DFT results

Crystal  Space group  System  Functional  Remark  Result  experimental value
chalcopyrite zinc germanium phosphide  -  neutral vacancy on the zinc sublattice (V_Zn), 32 atoms/cell  DFT-r2SCAN  -  mean radial shift ⟨Δr⟩ of the defect's first neighbours (negative if inward) -0.125 Å; largest host-atom relaxation distance 0.132 Å  -
FeC2N2S2  C2/m  -  rev-vdW-DF2  -  cell length a 10.48 Å; unit-cell edge length b 3.617 Å; cell length c 6.073 Å; calculated density 2.531 g cm⁻³; avg. NN distance r_NN 1.424 Å; β (conventional cell) 101.5 degrees  a = 10.63, b = 3.742, c = 6.168 Å (10 K, neutron powder diffraction, on the paper's own axes)
Mo4ReS10  Cm  sheet, 1 layer  PBE+D3(BJ)  -  energy of cleavage 0.56 J/m2  -
TiTa2Hf2Se10  P3m1, #156  neutral vacancy on the selenium sublattice (V_Se) (site 4 of 10), 45 atoms/cell  PBE+D3(BJ)  -  mean radial shift ⟨Δr⟩ of the defect's first neighbours (negative if inward) 0.170 Å; largest host-atom relaxation distance 0.179 Å  -
GaAgCs2Cl6  P-3m1, #164  -  DFT (LDA)  -  electron band mass 0.64 m₀  -
Zn2MgO3  P-3m1, #164  aluminum substitutional on magnesium (Al_Mg), +3% (0001) biaxial strain ({111} of the parent cubic lattice), 1 out of 4 replaced  MACE-MPA-0 (machine-learned potential)  -  substitution energy 0.59 eV  -
trigonal tellurium(0001) slab  -  8.0 Å slab  DFT-PBEsol  -  E_surf 0.74 J/m2  -
NbTa3S8  C2/m, #12  phosphorus substitutional on sulfur (P_S) (site 3 of 4), 6.25% P doping  r²SCAN+rVV10  -  D(E) averaged from about 0.4 eV below to about 0.4 eV above E_F 0.421 states/eV per atom  -
GeBi2Se2Te2  R3m, #160  sheet, number of layers: 1  revTPSS  doubtful  E_vac − E_VBM 4.70 eV  -
K2TaBiO6  Fm-3m  -  WC  doubtful: the cell and its end members may not have kept one structure  formation energy referenced to the Pm-3m phases of KTaO3 and KBiO3 2.213 meV atom⁻¹  -
LaCI  -  neutral vacancy on the carbon sublattice (V_C) in a sheet, 24 atoms/cell  DFT-PBEsol  -  work function Φ 4.60 eV  -
fluorite-type lanthanum dihydride(111) slab  Fm-3m, #225  9.7 Å slab  r²SCAN+D4  -  work function Φ 2.53 eV  -
Ag2GeS3  Cmc2_1, #36  -  DFT-PBE  -  formation energy -0.23 eV atom⁻¹  formation enthalpy = -198 kJ/mol (298 K, EMF)
chromium monoboride  -  (001) film, roughly 7 Å in thickness, outermost Cr sites occupied by Fe  DFT-PBEsol  -  net magnetization 0.38 μB/atom  -
2H-WTe2  P63/mmc  sheet, 4 layers  optB88-vdW  -  E_vac − E_VBM 4.88 eV  -
AlSc4N5  R-3m, #166  oxygen substitutional on nitrogen (O_N) (site 3 of 3), 1 out of 20  DFT-PBEsol  doubtful  substitution energy -3.11 eV  -
palladium(111) slab  Fm-3m, #225  11.4 Å slab  DFT-r2SCAN  -  work function Φ 5.22 eV  work function = 5.68 eV (single crystal, (111) face, photoelectron threshold yield in ultrahigh vacuum)
Al2ZrHf5N2  Cm, #8  neutral zirconium-on-hafnium antisite defect (Zr_Hf) (site 3 of 5), 30 atoms/cell  DFT-PBE  -  D(E) averaged from about 0.4 eV below to about 0.4 eV above E_F 0.488 states/eV per atom  -
GaInSb2(010) slab  Cm, #8  11.4 Å slab  DFT (LDA)  -  D(E) averaged from about 0.2 eV below to about 0.2 eV above E_F 0.413 states/eV per atom  -
SnGeTe2(010) slab  Cm, #8  4.3 Å slab  PET-MAD-S 1.6 (machine-learned potential)  doubtful  E_surf 0.19 J/m2  -
face-centered cubic lithium(001) slab  -  6.5 Å slab  WC  -  D(E) averaged from about 0.2 eV below to about 0.2 eV above E_F 0.599 states/eV per atom  -
WSiC2  P6_3mc, #186  -  DFT-PBE  -  cell length a 3.110 Å; cell length c 11.26 Å  -
Mg3SSe2(10-10) slab  P-3m1, #164  6.6 Å slab  HSE06@PBE  -  conduction band minimum below the vacuum level 3.15 eV  -
SnSi3C2Ge2  Pmm2  Sb substituting for Ge (2-fold site), under +3% of biaxial strain in the (001) plane (on the ordered crystal's own axes), 1 in 8  DFT (LDA)  -  D(E) averaged from about 0.4 eV below to about 0.4 eV above E_F 0.227 states/eV per atom  -